First-principles data

O3-sodium cobalt oxide by PET-MAD-S 1.6+D3(BJ) (machine-learned potential) -> directionally averaged lattice thermal conductivity κL at room temperature 44.13 W/(m·K), in-plane (⊥ c) lattice thermal conductivity at room temperature 58.30 W/(m·K), κL along the c axis at room temperature 15.79 W/(m·K), mean κ_lat of the monoisotopic crystal at room temperature 44.16 W/(m·K); vs observed: thermal conductivity = 37 W/(m K) (in the basal plane, 300 K)
BiF3 (space group Cmcm) by EV93 -> average ε∞ 3.421, isotropically averaged refractive index n(λ → ∞) 1.850; vs observed: BiF3 (phase not stated): refractive index = 1.74 (at 589 nm)
ordered Mg0.5Zn0.5TlF3 (space group Fm-3m) by PET-MAD-S 1.6 (machine-learned potential) -> bulk modulus B0 78 GPa
Ti-V-Ru compound TiV2Ru (space group F-43m) by mBEEF -> density of states N(E) averaged over approximately EF ± 0.2 eV 1.154 states/eV per atom, mean magnitude of the group velocity on the Fermi surface 3.795 10⁵ m/s
lanthanum gold aluminum silicide La3AuAl3Si2 (space group P-62m) by PET-OMat-S (machine-learned potential) (remark: without LO-TO splitting) -> top zone-centre optical mode 271 1/cm
Zr3MoRu2 (space group P4/mmm) by PET-OMAD-S (machine-learned potential) -> average volume per atom 17.2 Å³ per atom
thortveitite-type Sc2Ge2O7 (space group C2/m), -1.5% biaxial strain in the (100) plane by rigid-ion Morse (force field) -> average volume per atom 12.4 Å³ per atom
PbCdSe2 (space group Pmc21) by DFT (r2SCAN) -> ρ_calc 5.996 g/cm^3, mean nearest-neighbour (NN) spacing 2.703 Å, a-axis length 4.340 Å, lattice parameter b 9.214 Å, lattice parameter c 6.616 Å, mean distance d_avg of the 4 nearest atoms from the Pb site 3.003 Å
barium zirconium vanadium oxide BaZrV2O8 (space group P-3m1) by DFT (r2SCAN) (remark: without LO-TO splitting) -> top zone-centre optical mode 981 1/cm
Ba2HfS2Se2 (space group I4/mmm), +2.4% (001) biaxial strain by DFT-PBEsol -> E_strained − E_unstrained 13.37 meV/atom, average in-plane normal stress (+ tensile, − compressive) 3.073 GPa
InBi (indium bismuthide) (space group P4/nmm), under +2.25% shear between [100] and [001] by DFT-PBEsol -> mean magnitude of the group velocity on the Fermi surface 6.512 10⁵ m/s, E_strained − E_unstrained 1.458 meV/atom, σ_shear 0.692 GPa
Sc-Ti-Cu compound ScTi4Cu (space group P4/mmm) by HSE03 -> calculated VBM–CBM gap 0.00 eV